Computed values

At the r2SCAN level, MoNa3O3F3 (R3) shows an incompressibility of 51 GPa. At the Boltzmann equation in r2SCAN, with Ca's mass set to 87.6 level, calcium indium oxide (Pnma) (temperature: 300, mass of: Ca, mass: 87.6) shows an off-diagonal share of the phonon thermal conductivity at 300 K from r2SCAN Boltzmann transport with one atomic species assigned a different mass of 14.48 %, a relative weight of four-phonon processes in the scattering of heat-conducting phonons at 300 K after changing the mass of one atomic species (r2SCAN Boltzmann transport) of 19.8 %, a phonon MFP at 50% κ_L accumulation at 300 K from the r2SCAN BTE with the atomic mass of one element modified of 11.4 nm, an a-axis lattice thermal conductivity κ_lat at 300 K with mass substitution on one element (r2SCAN, phonon BTE) of 2.35 W/m·K, a phonon thermal conductivity along the b axis at T = 300 K from r²SCAN Boltzmann transport calculations with the mass of one atomic species modified of 5.58 W/m·K and a phonon thermal conductivity in the c direction at 300 K from the BTE with r2SCAN force constants and one element assigned a different mass of 2.31 W/m·K. At the r2SCAN level, the Ru5Si3 (031) surface (Pbam) shows a surface energy of 2.34 J m⁻². According to r2SCAN, SnMg2Na3 (I41/amd) (no spin) has a shear modulus of 17.4 GPa and a Young's modulus (Y) of 42.5 GPa. According to r2SCAN, the Zr3Hf4N8 (010) surface (C2/m) has a surface energy of 1.54 J m⁻². According to r2SCAN, Mn3As (Cmcm) has a magnetic moment per atom of 0.00 μ_B/atom. At the r2SCAN+rVV10 level, lithium selenate (P21/c) shows a volume of 9.4 Å3/atom. Measurements on Li2SeO4 (R-3) find a volume of 12.41 Å³/atom (diffraction). At the phonons at Γ and the response to a field (r2SCAN) level, LaVN3 (P21/c) (temperature: 900, bands: hse06, carriers: electrons, doping: 19) shows an AMSET input static dielectric constant ε_0 of 17.3 and an effective energy of the polar optical phonons of 50 meV. At the Boltzmann equation in r2SCAN, with S's mass set to 55 level, CuAu-ordered CuInS2 (P-4m2) (temperature: 300, mass of: S, mass: 55.0) shows an off-diagonal share of the phonon thermal conductivity at 300 K from r2SCAN Boltzmann transport with one atomic species assigned a different mass of 0.96 %, a relative weight of four-phonon processes in the scattering of heat-conducting phonons at 300 K after changing the mass of one atomic species (r2SCAN Boltzmann transport) of 21.7 %, a phonon MFP at 50% κ_L accumulation at 300 K from the r2SCAN BTE with the atomic mass of one element modified of 202.6 nm, an a-axis lattice thermal conductivity κ_lat at 300 K with mass substitution on one element (r2SCAN, phonon BTE) of 9.84 W/m·K, a phonon thermal conductivity along the b axis at T = 300 K from r²SCAN Boltzmann transport calculations with the mass of one atomic species modified of 9.84 W/m·K and a phonon thermal conductivity in the c direction at 300 K from the BTE with r2SCAN force constants and one element assigned a different mass of 8.57 W/m·K. According to r2SCAN, Cu3SiS4 (Pmn21) has a shear modulus of 34 GPa and a Young's modulus (Y) of 90 GPa. At the Meep, on r2SCAN level, Ta3HfC2 (P-3m1) shows a 365 nm extinction ratio as a wire-grid polarizer of 33.0 dB and a WGP transmission T (λ = 365 nm) of 64 %. At the r2SCAN level, GaCu2Ba (R-3m) shows a r2SCAN resistivity of a square wire of width 8 nm at 300 K, including any spin-orbit correction of 22.8 micro-ohm cm, a Drude momentum relaxation time of electrons at 300 K in r2SCAN, with any spin-orbit coupling correction included of 8.1 fs, a Ziman resistivity ρ_e-ph at T = 77 K (r²SCAN plus SOC correction, if any) of 4.78 micro-ohm cm, a r2SCAN plasma frequency of 5.22 eV, a phonon-limited TCR at 300 K (r2SCAN, including any SOC correction) of 0.343 % per K and a ratio of worst-direction to best-direction resistivity in r2SCAN, after any SOC correction of 9.04. According to optB86b-vdW, ScPt2Si (Cmcm) has a volume of 15.9 Å3/atom. According to r2SCAN, Tl5Ag2Na5 (R-3m) has a volume of 25.6 Å3/atom. At the r2SCAN, with HSE06's ε∞ level, WMn3O6 (R-3) shows a static dielectric constant κ of 36.0. According to r2SCAN+rVV10, the SbTeSe3 (001) surface (P21/m) (remark: perhaps lowered by a distortion) has a surface energy of 0.17 J m⁻².